First-principles data

Crystal & Space group & System & Method & Remark & Result & measured \\
\hline
anatase TiO2 & I41/amd & -1.2% biaxial strain in the (001) plane & Buckingham (force field) & - & strain energy per atom 4.459 meV/atom; average in-plane stress (tensile positive) -5.311 GPa & - \\
monoclinic HfZrTi$_{2}$O$_{8}$ & Pm, monoclinic & - & revPBE & - & calculated smallest direct gap 2.120 eV & - \\
trigonal SnPtS$_{2}$Se$_{2}$ & P3m1, trigonal & - & rev-vdW-DF2 & - & atomic volume 22.6 Å³ per atom & - \\
Al$_{2}$GaInSe$_{6}$ & R3 & - & WC & - & formation energy per atom -0.67 eV atom⁻¹ & - \\
orthorhombic SnSi$_{3}$ & Pmn2$_{1}$, orthorhombic & +3.6% shear strain between [010] and [100] & PBEsol & doubtful: the gap is so narrow that the bands may be crossed or inverted & calculated smallest direct gap 0.128 eV & - \\
IrO2 & P42/mnm & -3% uniaxial strain along [110] & optB88-vdW & - & atomic volume 10.6 Å³ per atom & unstrained IrO2 (P42/mnm): volume = 10.68 Å³/atom (diffraction) \\
Ba3MnVO7 & I4mm & - & r2SCAN & - & net magnetization 0.33 μ_B/atom & - \\
monoclinic AuCu$_{3}$Sn$_{4}$ & C2, monoclinic & -1% biaxial strain in the (001) plane & r2SCAN & - & d$_{max}$ from Au to its first coordination shell 2.810 Å; out-of-plane strain normal to (001) 0.967 % & - \\